Crystal & Space group & System & Theory & Remark & Result & lab value \\
\hline
beta-tin & I4₁/amd, no. 141 & - & PBE & - & cell volume per atom 28.3 Å³ per atom & volume 27.06 Å³/atom (298 K, diffraction) \\
monoclinic aluminum selenide (Al₂Se₃) & Cc, no. 9 & - & HSE03 & - & calculated width of the largest electronic gap close to EF 2.680 eV; calculated occupied-unoccupied gap 2.680 eV & band gap 3.1 eV \\
rutile germanium dioxide & P4₂/mnm, no. 136 & (110) face, 12.7 Å film & r²SCAN & - & conduction band minimum below the vacuum level 6.46 eV & - \\
rhombohedral RuCuAl₄ & R-3m, no. 166 & neutral Cu antisite on the Ru site (Cu_Ru), 24-atom cell, from the pure elements & PET-OMAD-S (machine-learned potential) & - & defect formation energy 0.20 eV & - \\
CoNiSi4 & R-3m & neutral Co vacancy, 24-atom cell & r²SCAN & - & average nearest-neighbor outward relaxation at the defect site -0.036 angstrom; maximum host-atom displacement 0.111 angstrom & - \\
tetragonal GaAl₂P₃ & I-4m2, no. 119 & (100) face, 5.8 Å film & PBE & - & surface energy per unit area 0.90 J/m2 & - \\
monoclinic GaAlSeS₂ & Cm, no. 8 & - & PBE & doubtful: it includes the strain energy of another functional's geometry & E_form -0.74 eV atom⁻¹ & - \\
tetragonal VMn₇N₂ & P4/mmm, no. 123 & - & r²SCAN & doubtful & net spin moment 1.74 μB/atom & - \\
cubic KNaSbNbO₆ & F-43m, no. 216 & - & SevenNet-0 (machine-learned potential) & - & Hill-averaged shear modulus GH 100.1 GPa; Young's modulus (Voigt–Reuss–Hill average) 248.9 GPa; maximum phonon frequency at Γ (simulation cell) 821.3 cm^-1; Voigt-Reuss-Hill Poisson ratio ν_VRH 0.243; polycrystalline longitudinal sound velocity 7.854 km/s; speed of sound (shear waves, polycrystal) 4.578 km/s & - \\
orthorhombic ordered In₀.₅Ga₀.₅N & Pmn2₁, no. 31 & (100) face, 5.1 Å film & HSE06@PBE & - & calculated VBM–CBM gap 1.50 eV & In0.5Ga0.5N (alloy, wurtzite, P63mc): band gap 1.75 eV (film, 295 K, optical absorption) \\
TaHgS2 & R-3m & (11-20) surface, 5.0 Å film & PBEsol & - & average nearest-neighbor distance 2.555 angstrom; geometric slab thickness excluding atomic radii 3.774 angstrom; separation of the closest pair of atoms 2.310 angstrom & - \\
InGaSSe & R3m & sheet, 3 layers & PBE+D3(BJ) & - & calculated direct band gap 0.822 eV & - \\